Computed values

PBEsol+DMFT predicts that a (010) thin film of MnPdTe4 (about 8 Å thick ({11-20} on the underlying hexagonal axes), with Cd for the outermost Mn) has a largest lasting moment of a d shell in the paramagnet of 2.773 μB and a largest instantaneous moment of a d shell of 3.071 μB.
TASK gives the (100) surface of Sr2ZnSb2 in Cmc2_1 (9.2 Å film) a calculated smallest direct gap of 1.841 eV.
Experimentally, KCdN3O6 (R3) has a = 7.589, c = 9.129 Å (diffraction). r2SCAN meta-GGA gives KCdN3O6 in R3 a lattice constant a of 7.583 Å and a lattice constant c of 9.042 Å.
GGA-PBEsol predicts that SrRu2IrGa4 in R-3m has a density of states within about 0.4 eV of the Fermi level of 0.519 states/eV per atom.
MS0 gives an isolated sheet of Re2SSe3 in P-1 (3 layers) an electron affinity of 4.01 eV.
HSE06 hybrid DFT gives a neutral Mg-site vacancy in MgAuSb in I-4m2 (under -2% of biaxial strain in the (001) plane, 24-atom cell, from the pure elements) (remark: doubtful: it includes the strain energy of another functional's geometry) a formation energy of 0.80 eV.
r2SCAN+D3(BJ) predicts that a neutral Se vacancy (site 8 of 8) in In7GaSe8 in P3m1 (48-atom cell, from the pure elements) has a formation energy of 2.60 eV.
GGA-PBEsol gives a (10-10) thin film of Nb2CoAl3 (about 13 Å thick (on the ordered crystal's own axes), with Si for the outermost Al) a work function of 4.02 eV.
optB88-vdW gives Tl2CrFeF6 in I4/mmm a largest spin moment on one atom of 3.662 μB.
DFT-LDA gives CoPtAl2 in P2_1 a density of states within about 0.4 eV of the Fermi level of 0.719 states/eV per atom and a largest spin moment on one atom of 0.000 μB.
r2SCAN meta-GGA predicts that the (010) surface of TaW3Mo4 in Immm (6.7 Å film) has a mean distance to the nearest neighbour of 2.693 Å, a distance between the film's outermost nuclei of 4.480 Å and a shortest distance between two atoms of 2.668 Å.
PET-OMat-S (machine-learned potential) predicts that SrInAlTe4 in P4/nbm (remark: without LO-TO splitting) has a highest zone-center phonon of 310 cm-1.
r2SCAN+D3(BJ)-ATM gives the neutral F interstitial in In3Ga4P5As2 in Cm (42-atom cell) (remark: doubtful) a calculated widest gap near the Fermi level of 0.601 eV.
r2SCAN meta-GGA predicts that the (110) surface of SrCa2Au in P4mm (10.6 Å film) has a density of states within about 0.2 eV of the Fermi level of 0.887 states/eV per atom.
Measurements on Cr2B (Fddd) find a work function of 2.46 eV (extrapolated to 0 K from linear high-temperature dependence). TASK gives the (010) surface of orthorhombic dichromium boride (3.6 Å film) a work function of 3.51 eV.
HSE06 hybrid DFT gives Zn incorporated on the Ge sublattice (4-fold site) in YPt2Ge2 in Cmme (1 in 12) (remark: doubtful: it includes the strain energy of another functional's geometry) a substitution energy of -0.30 eV.